According to HSE06, rhombohedral GeSb2STe3 (space group R3m, no. 160) (remark: doubtful: the step to a band edge, which was taken from another method's bands, may not hold here) has a calculated smallest direct gap of 0.532 eV.
According to PBEsol, the (100) surface plane of monoclinic PdNi (space group C2/m, no. 12) (4.3 Å thick layer) has a net magnetic moment μ of 0.58 μ_B/atom.
At the PBE0@PBE level, the (10-11) surface plane of brizziite (sodium antimonate) (18.0 Å thick layer) shows a calculated E_gap of 4.18 eV. In experiments on bulk NaSbO3 (ilmenite, R-3), the band gap is 3.6 eV.
At the MACE-MPA-0 (machine-learned potential) level, the (010) surface plane of wolframite-type scandium tantalate (space group P2/c, no. 13) (17.0 Å thick layer) shows a surface energy γ of 0.77 J/m2.
According to PET-OMAD-S (machine-learned potential), lonsdaleite-type tin has a cell volume per atom of 34.8 Å³ per atom. Experiment gives Sn (I41/amd) a volume of 27.05 Å³/atom (diffraction).
At the PET-OMat-S (machine-learned potential) level, a neutral zirconium-site vacancy in tetragonal ZrMo2 (space group I41/amd, no. 141) ((001) biaxial strain ε = -0.8%, 24-atom cell, Mo-rich limit) shows a formation energy of 4.25 eV.
At the r2SCANh level, an isolated sheet of orthorhombic InCr3O4Cl4 (space group Pmm2, no. 25) (1 layer thick) (remark: doubtful) shows an ionisation energy of 7.22 eV.
According to RPBE, Ge substituting for In (3-fold site) in In5GaN3As3 (space group P31m) (20% Ge) has a density of states N(E) averaged over approximately EF ± 0.4 eV of 0.186 states/eV per atom.
At the LDA level, orthorhombic lanthanum scandate (remark: doubtful: it includes the strain energy of another functional's geometry) shows a formation enthalpy of -3.87 eV/atom.
At the PBE level, cadmium substituting for cobalt in rhombohedral Li2Co3NbO8 (space group R-3m, no. 166) (1 out of 6) shows a substitution energy E_sub of 1.36 eV.
According to Stillinger-Weber (force field), trigonal Zn6SeS2Te3 (space group P31m, no. 157) has a Hill-averaged shear modulus GH of 35.31 GPa, an E_VRH of 93.65 GPa, a maximum zone-centre vibrational frequency of the computational cell of 412.0 1/cm and a mixing energy relative to Zn2SeTe and Zn2STe in the P3m1 structure of -1.332 meV atom⁻¹.
At the PBE level, trigonal NbMoSe2S2 (space group P3m1, no. 156) shows a density of states N(E) averaged over approximately EF ± 0.4 eV of 0.386 states/eV per atom.
According to PET-OMAD-S (machine-learned potential), the (10-11) surface plane of trigonal tellurium (15.8 Å thick layer) (remark: doubtful: the cells may differ in a second way, such as a distortion that only some of them made, so their differences needn't come from the stated change) has a surface energy γ of 0.17 J/m2.
At the RPBE level, a (11-20) thin film of TaN (tantalum nitride) (thickness ~9 Å, W replacing the outermost Ta atoms) shows a density of states N(E) averaged over approximately EF ± 0.2 eV of 0.450 states/eV per atom.
At the PBEsol level, gallium substituting for lead in rock-salt lead selenide (space group Fm-3m, no. 225) (1 out of 16) (remark: doubtful) shows a total spin moment per cell of 0.399 μ_B and a maximum atom-resolved spin moment of 0.087 μ_B.
According to SevenNet-l3i5 (machine-learned potential), a neutral native barium interstitial in orthorhombic BaThBr6 (space group Pmma, no. 51) (pure-element reservoirs, 32-atom supercell) (remark: doubtful: it includes the strain energy of another functional's geometry) has a formation energy of -1.09 eV.